Simulation summary

| Formula | Space group | Case | Theory | Remark | Result | experimental value |
|---|---|---|---|---|---|---|
| orthorhombic Ni$_{4}$GeSi | Pmn2$_{1}$, #31 | - | PET-MAD-S 1.6 (machine-learned potential) | - | average volume per atom 11.1 Å^3/atom | - |
| beta-Sn3N4 | P63/m | (0001) surface, 5.2 Å film | PBE+D3 | - | work function φ 5.67 eV | - |
| Na14Mn2O9 | P-3 | neutral Na vacancy (site 1 of 3), 25-atom cell | PBEsol | - | total magnetization of the cell 9 Bohr magnetons; maximum atom-resolved spin moment 4.087 Bohr magnetons | - |
| monoclinic Sc2In2AlGaN6 | Pm, #6 | - | PBE | - | average volume per atom 11.3 Å^3/atom | - |
| NaIn2 | P6/mmm | (10-11) surface, 5.5 Å film | PBE | - | work function φ 3.34 eV | - |
| ω-WB$_{2}$ | - | C$_{\mathrm{B}}$ defect (site 2 of 3), 1 in 32 | r2SCAN | doubtful: it includes the strain energy of another functional's geometry | substitutional energy 3.11 eV | - |
| monoclinic SnGe$_{2}$N$_{4}$ | Pm, #6 | neutral Ge$_{\mathrm{Sn}}$ defect (site 2 of 2), 28-atom cell, from the pure elements | PBEsol | doubtful: it includes the strain energy of another functional's geometry | ΔE$_{f}$ -1.06 eV | - |
| trigonal TiSiC$_{2}$ | P3m1, #156 | Ta$_{\mathrm{Ti}}$ defect (site 1 of 2), 1 in 8 | vdW-DF-C09 | doubtful | total magnetization of the cell 0.002 Bohr magnetons; maximum atom-resolved spin moment 0.001 Bohr magnetons | - |
| Sr2ZrTiO6 | Fm-3m | - | r2SCAN | - | average volume per atom 13.1 Å^3/atom | - |
| LaNi2As2 | P4/nmm | - | PBEsol | - | lattice parameter a 4.214 Å; c 9.373 Å; density 8.104 g cm⁻³; nearest-neighbor distance averaged over all atoms 2.539 Å; minimum atomic pair distance r$_{min}$ 2.375 Å | c = 9.47 Å (tetragonal CaBe2Ge2-type, diffraction) |
| Co2Al5 | C2/m | (110) surface, 10.4 Å film | r2SCAN | - | electronic density of states near the Fermi level (within about 0.2 eV) 0.541 states/eV per atom | - |
| orthorhombic Cd$_{3}$SeTe$_{2}$ | Imm2, #44 | (010) surface, 6.9 Å film | PBEsol | - | calculated E$_{g}$ (direct) 1.426 eV | - |